Calculated properties

Calculations on Ba2PbS3 (P-3m1) with PET-OMAD-S (machine-learned potential) (remark: without LO-TO splitting) yield a maximum zone-center phonon frequency (no LO-TO splitting) of 233 cm-1.
As measured, LaTiO3 (Pnma) has a highest zone-centre phonon of 655 cm⁻¹ (300 K, polarized micro-Raman). Calculations on cubic LaTiO3 (Pm-3m) with GGA-PBEsol (remark: without LO-TO splitting) yield a maximum zone-center phonon frequency (no LO-TO splitting) of 644 cm-1.
With PBEsol+SOC, we obtain for ScPd2Sb (scandium palladium antimonide) (Immm) a ΔE_f of -0.9 eV/atom.
With PET-MAD-S 1.6 (machine-learned potential), we obtain for Hg5Sn2S7 (C2/m) (at 2 GPa) a cell volume per atom of 21 Å3/atom.
With r²SCAN+rVV10, we obtain for intermetallic Mo8Ni (I4/mmm) a cell volume per atom of 15 Å3/atom.
Calculations on SrAgAs (P63/mmc) with LDA (remark: doubtful: it includes the strain energy of another functional's geometry) yield an energy difference ΔE with respect to the P-6m2 phase of -44.72 meV/atom.
With PBEsol+DMFT, we obtain for MgRhCo2C (magnesium rhodium cobalt carbide) (P4/mmm) (+2.25% biaxial strain in the (001) plane, other dimensions held) a computed energy gap of 0.0 eV.
With PBE+U, we obtain for V2RhSbO6 (P1) a ΔE_f of -1.9 eV/atom.
With TASK, we obtain for K2NiF4-type dicalcium germanate a hole effective mass m_h* harmonically averaged over directions of 1.362 mₑ and a median optical excitation energy of 11.54 eV.
Calculations on Yb2Eu2Bi2O (ytterbium europium bismuth oxide) (I4/mmm) (+3% biaxial strain in the (001) plane) with GGA-PBEsol yield a lattice parameter a of 4.801 Å, a unit-cell parameter c of 16.28 Å, a density of 9.591 g cm⁻³, a mean NN distance of 2.708 Å, a minimum first-shell distance around Bi of 3.270 Å and a distance from Bi to its farthest first-shell neighbor of 3.417 Å.
With r²SCAN, we obtain for BeMnS2 (beryllium manganese sulfide) (I-42d) (at 3 GPa) a strong-absorption edge at α = 10 × 10⁴ cm⁻¹ of 2.974 eV, a spectral reflectance at 589 nm of 20.88 %, a n(589 nm) of 2.683, a k (589 nm) of 0.000, a n(193 nm) of 2.422 and a k (193 nm) of 1.360.
With optPBE-vdW, we obtain for intermetallic W2CoIr (Pmma) (-0.75% biaxial strain in the (010) plane) an electronic density of states near the Fermi level (within about 0.4 eV) of 0.788 states/eV per atom.